DFT results

According to r2SCAN+rVV10, a two-dimensional (2D) nanosheet of GeBi₂S₂Te₂ (R3m) (1-layer slab) has a cleavage energy of 0.38 J/m^2. According to HSE06 hybrid DFT, Hg₂Be₂STe₃ (Pmm2) has a calculated maximum gap around the Fermi energy of 0.927 eV and a calculated energy gap between occupied and unoccupied states of 0.927 eV. At the DD-RSH-CAM level, Hf3Zr2S6Se4 (P3m1) shows a calculated maximum gap around the Fermi energy of 1.132 eV and a calculated energy gap between occupied and unoccupied states of 1.132 eV. According to EAM (force field), the (110) surface of CuPd₂Pt (Cmcm) (10.8 Å thick) has a surface energy γ of 2.47 J/m^2. At the HSE06 hybrid DFT level, PtNi (P3m1) shows a magnetic moment per atom of 0.68 Bohr magnetons per atom. In the lab, Ni0.5Pt0.5 (alloy, Fm-3m) shows a saturation moment per atom of 0.22 μB (average moment per atom). At the DFT (PBEsol) level, a beryllium substitutional on silicon in A15 V₃Si (site fraction 1/8) shows a substitutional energy of 2.29 eV. At the HSE06 hybrid DFT level, Zr2Co (I4/mcm) shows an electronic DOS in a window of about ±0.4 eV centered on the Fermi energy of 0.712 states/eV per atom, a C11 of 168.3 GPa, a C12 of 171.4 GPa, a C13 of 65.61 GPa, a C33 of 216.6 GPa and a C44 of 33.57 GPa. At the r2SCAN+SOC level, AgCa₅ (P4/mmm) (remark: doubtful: it includes the strain energy of another functional's geometry) shows an E_form of -0.09 eV atom⁻¹. At the r2SCAN meta-GGA level, an indium substitutional on aluminum (site 4 of 6) in Al₆Cu₃Ag (P3m1) (site fraction 1/24) shows an electronic DOS in a window of about ±0.4 eV centered on the Fermi energy of 0.246 states/eV per atom. At the r2SCAN+SOC level, the (010) surface of Rh₆Zr₅Sc (Cmmm) (6.9 Å thick) (remark: doubtful: it includes the strain energy of another functional's geometry) shows a surface energy γ of 1.57 J/m^2. According to PET-MAD-S 1.6 (machine-learned potential), a neutral Mo vacancy (site 1 of 4) in TiNbMo6 (Amm2) (32-atom cell, from the pure elements) has a formation energy E_f of 4.28 eV. According to AM05, neutral antisite scandium on the iridium sublattice in In₃Ir₂Sc₃ (P6̄2m) (24-atom supercell, referenced to the pure elements) (remark: doubtful: it includes the strain energy of another functional's geometry) has a formation energy E_f of 1.62 eV. According to optB88-vdW, a phosphorus substitutional on sulfur (site 2 of 5) in a sheet of Sn₄ZrS₁₀ (site fraction 1/20) (remark: doubtful) has an EA of 6.24 eV. At the PET-OMat-S (machine-learned potential) level, a neutral missing phosphorus atom in Zr₄PN₂ (Cmcm) (28-atom supercell, referenced to the pure elements) shows a formation energy E_f of 2.88 eV. At the DFT-LDA level, a gold substitutional on cobalt (site 3 of 3) in Al₂CoRu (P4mm) (site fraction 1/12) shows an electronic DOS in a window of about ±0.4 eV centered on the Fermi energy of 0.586 states/eV per atom. According to HSE06 hybrid DFT, the (010) surface of MnAg₃F₇ (Cm) (3.5 Å thick) has a calculated energy gap of 3.14 eV.